Simulation summary

[PBEsol+U] Ca3Ru2O7 [Cmc21, no. 36] (remark: signs depend on the cell's orientation): piezoelectric strain coefficient (d14) = 0.1 pC/N, piezoelectric strain coefficient (d16) = -2.0 pC/N, piezoelectric strain coefficient (d21) = 2.8 pC/N, piezoelectric strain coefficient (d22) = -3.9 pC/N, piezoelectric strain coefficient (d23) = 1.0 pC/N, piezoelectric strain coefficient (d25) = -1.6 pC/N
[DFT-r2SCAN] BiScO3 [C2/m, no. 12] (remark: has imaginary modes): most imaginary phonon frequency = -44 cm-1, highest phonon frequency = 642 cm-1, highest longitudinal phonon frequency at gamma = 632 cm-1
[DFT-r2SCAN] Ba2SiO4 [Pnma, no. 62] (remark: has imaginary modes; without LO-TO splitting): top optical phonon = 898 cm⁻¹ [measured: highest zone-centre phonon 910 cm⁻¹ (powder, Raman)]
[DFT-r2SCAN] Pb2ZrTiO6 [P4mm, no. 99]: total infrared intensity = 14653 km/mol, highest polar longitudinal frequency = 830 cm-1
[DFT-r2SCAN] ZnO [P3m1, no. 156] (remark: signs depend on the cell's orientation): second-harmonic coefficient (d33) = 24.0 pm/V, second-harmonic coefficient (d31) = -10.8 pm/V, second-harmonic coefficient (d22) = -9.55 pm/V
[r²SCAN+SOC] Zn2Pt3O8 [C2/m]: undoped Seebeck coefficient (900 K) = -506 μV/K
[r²SCAN+U] Cu2GaCrO4 [P-3m1]: energy above hull = 0.0 meV/atom, density = 5.96 g/cm³
[r²SCAN+SOC] YCuS2 [P212121, no. 19] (remark: The undoped crystal's own electrons and holes change the coefficient by 10 μV/K or more up to 10¹⁸ per cm³ at 900 K, and the second set's often at heavier doping and lower temperature too. Those values hang on the gap, and on giving electrons and holes the same relaxation time. r2SCAN usually makes a gap too narrow. HSE06 gives these bands a gap of 2.10 eV): undoped conductivity over relaxation time (a, 900 K) = 0.0031 ×10¹⁸ per Ω m s, undoped conductivity over relaxation time (b, 900 K) = 0.0019 ×10¹⁸ per Ω m s, undoped conductivity over relaxation time (c, 900 K) = 0.0013 ×10¹⁸ per Ω m s